r²SCAN run on tetragonal Y2Ni3GaSi4 (space group #115) finished: reflectance (450 nm) = 47 %, reflectance (550 nm) = 49 %, reflectance (633 nm) = 46 %, reflectance (650 nm) = 45 %
r²SCAN run on orthorhombic Sr4AgAuN2 (space group #38) finished: states at the Fermi level = 0.046 per eV per atom
r2SCAN+rVV10 run on monoclinic RbK3Cu2As2 (space group #6) finished: mean electron effective mass = 0.42 electron masses
r2SCAN+rVV10 run on tetragonal K2Yb2BiAs (space group #99) finished: band centre from the valence band top (filled shells, As 4p) = -2.53 eV
r²SCAN run on monoclinic Rh2Pt5 (space group #12) finished: states at the Fermi level = 1.24 per eV per atom
r²SCAN run on monoclinic LiTlMoO4 (space group #8) finished: mean Bader basin volume (Li) = 3.0 Å³, mean Bader basin volume (Tl) = 31.3 Å³, mean Bader basin volume (Mo) = 11.4 Å³, mean Bader basin volume (O) = 18.5 Å³
r²SCAN run on tetragonal Mg2Ir2Ga (space group #127) finished: colour CIELAB (L*) = 81, colour CIELAB (a*) = -5, colour CIELAB (b*) = 10, colour CIELAB (C*) = 11
r2SCAN+rVV10 run on C6H8AgIN2 (space group P-1) finished: elastic constant (C44) = 4.4 GPa, elastic constant (C55) = 10.2 GPa, elastic constant (C66) = 6.7 GPa, elastic constant (C14) = 2.2 GPa, elastic constant (C15) = -1.8 GPa, elastic constant (C16) = 0.9 GPa
r²SCAN run on hexagonal MgCuP (space group #189) finished: mean Bader basin volume (Mg) = 5.6 Å³, mean Bader basin volume (Cu) = 13.7 Å³, mean Bader basin volume (P) = 24.4 Å³
r²SCAN run on rhombohedral Al2(CN2)3 (space group #167) finished: hole mass (in the ab plane) = 1.7 m_e, hole mass (along c) = 3.2 m_e
r²SCAN run on tetragonal Sr2YPd4Ge3 (space group #115) finished: mean Bader charge (Sr) = 1.39 e, mean Bader charge (Y) = 1.60 e, mean Bader charge (Pd) = -0.85 e, mean Bader charge (Ge) = -0.33 e
r2SCAN+rVV10 run on triclinic (C2H10N2)(C4H2O4) (space group #2) finished: mean Bader charge (C) = 0.67 e, mean Bader charge (H) = 0.29 e, mean Bader charge (O) = -1.27 e, mean Bader charge (N) = -1.20 e
r2SCAN+rVV10 run on monoclinic C5H5ClN2 (space group #14) finished: mean Bader charge (C) = 0.35 e, mean Bader charge (H) = 0.23 e, mean Bader charge (N) = -1.31 e, mean Bader charge (Cl) = -0.26 e
r²SCAN run on tetragonal CuGaAl6 (space group #123) finished: width of hyperbolic range = 0.00 eV, mean interband ε2 from 800 to 2500 nm = 66
r²SCAN run on cubic Co2ZrAl (space group #225) finished: plasma frequency = 3.96 eV, rms Fermi velocity = 5.92 ×10⁵ m/s, resistivity times mean free path = 18.9 ×10⁻¹⁶ Ω m²
r2SCAN+rVV10 shifted to the HSE06 gap run on ZrSnSe4 (space group Cmc21) finished: refractive index at long wavelengths = 3.02, electronic permittivity = 9.14, refractive index at 589 nm = 3.54, birefringence at long wavelengths = 0.335, birefringence at 589 nm = 0.628, onset of direct absorption at 1 per μm = 1.51 eV
r²SCAN run on NaTlCu2F8 (space group I422) finished: nearest neighbours (Cu–F) = 1.89 Å, nearest neighbours (Tl–F) = 2.27 Å, nearest neighbours (Na–F) = 2.37 Å
r²SCAN run on orthorhombic Ti6WZn5 (space group #65) (remark: metallic, and in good metals electrons carry most of the heat) finished: bulk over shear modulus = 2.33, longitudinal sound speed = 5.34 km/s, transverse sound speed = 2.79 km/s, mean sound speed = 3.12 km/s, Debye temperature = 373 K, minimum lattice thermal conductivity = 0.98 W/(m K)
r2SCAN with spin–orbit coupling run on cubic ScNbFe4 (space group #216) finished: spin magnetisation = 0.99 T [measured: Sc0.5Nb0.5Fe2 (alloy, P63/mmc): saturation moment per atom 0.1433 μB (4 K, magnetometry)]
r²SCAN run on tetragonal Ag2CuGeSe4 (space group #82) finished: electrons per atom (filled shells, Ge 4p) = 2.2, electrons per atom (filled shells, Se 4p) = 4.6, band centre from the Fermi level (filled shells, Se 4p) = -3.03 eV
r2SCAN+rVV10 run on rhombohedral Li2ReCl6 (space group #148) finished: mean electron effective mass = 7.40 electron masses
r²SCAN run on orthorhombic Ca3LaMg2 (space group #26) finished: nearest neighbours (Ca–Mg) = 3.42 Å, nearest neighbours (La–Mg) = 3.49 Å
r2SCAN+rVV10 run on monoclinic ScSbSe3 (space group #11) finished: quadrupole coupling size (Sb) = 112 MHz, highest NQR line (Sb) = 33.7 MHz
r²SCAN run on orthorhombic V5Fe6Al (space group #71) finished: plasma frequency = 3.34 eV, rms Fermi velocity = 2.39 ×10⁵ m/s, resistivity times mean free path = 12.4 ×10⁻¹⁶ Ω m², lowest plasma frequency = 2.84 eV, highest plasma frequency = 3.76 eV, resistivity times mean free path along best axis = 10.6 ×10⁻¹⁶ Ω m²
r²SCAN run on hexagonal Ti4SiPN2 (space group #187) finished: mean Bader charge (Ti) = 1.56 e, mean Bader charge (Si) = -1.15 e, mean Bader charge (P) = -1.35 e, mean Bader charge (N) = -1.87 e
r²SCAN run on orthorhombic Ba6Sr5Ca (space group #71) finished: nearest neighbours (Ba–Ca) = 4.22 Å, nearest neighbours (Ba–Sr) = 4.26 Å
r²SCAN run on rhombohedral SrAc2HfO6 (space group #146) finished: volume = 16.4 Å³ per atom
r2SCAN+rVV10 run on orthorhombic Ba3PdP4 (space group #71) finished: wavelength (dip in reflectance) = 500 nm, reflectance (dip in reflectance) = 30 %
r2SCAN+rVV10 run on tetragonal RbMnAs (space group #129) finished: gap slope with pressure = 141 meV/GPa, calculated gap slope with log volume = -3.84 eV, calculated least direct gap slope with log volume = -3.84 eV, log moment slope with log volume = 0.16, hydrostatic bulk modulus = 27.2 GPa
r²SCAN run on Pd2AuSb (space group Fm-3m) finished: plasma frequency = 6.48 eV, rms Fermi velocity = 9.47 ×10⁵ m/s, resistivity times mean free path = 11.1 ×10⁻¹⁶ Ω m²
HSE run on monoclinic AgIrS2 (space group #11) finished: calculated least direct gap = 2.10 eV, calculated band gap with spin-orbit coupling = 1.82 eV, calculated least direct gap with spin-orbit coupling = 2.10 eV
r2SCAN+U shifted to the HSE06 gap run on Na3FeSiO4(BO3) (space group P21/m) finished: refractive index at long wavelengths = 1.99, electronic permittivity = 3.98, refractive index at 589 nm = 2.47, birefringence at long wavelengths = 0.507, birefringence at 589 nm = 1.693, onset of direct absorption at 1 per μm = 1.54 eV